In experiments on unstrained BN (hexagonal, AA' stacking, P63/mmc), the highest zone-centre phonon is 1366 cm⁻¹ (Raman spectroscopy). Calculations on h-boron nitride (P63/mmc) ([1-100]–[0001] shear strain: +1.5%) with r2SCAN+rVV10 (remark: doubtful: the differences between the cells may be largely numerical noise or rounding; without LO-TO splitting) yield a highest zone-center phonon frequency of 1371 cm-1.
Calculations on tetragonal AuInSb2 (P4/mmm) with N12 (remark: without LO-TO splitting) yield a highest zone-center phonon frequency of 113 cm-1.
In the lab, unstrained TaS2 (2H, P63/mmc) shows a highest zone-centre phonon of 400 cm⁻¹ (Raman spectroscopy). With DFT-LDA, we obtain for rhombohedral TaS2 (tantalum(IV) sulfide) (R-3m) ((0001) plane strained biaxially by -2.4%, remaining dimensions unchanged) (remark: without LO-TO splitting) a highest zone-center phonon frequency of 396 cm-1.
With r2SCAN+D3(BJ), we obtain for trigonal ordered GaTe0.25S0.75 (P3m1) ((0001) in-plane biaxial strain of -0.75%) (remark: without LO-TO splitting) a highest zone-center phonon frequency of 346 cm-1.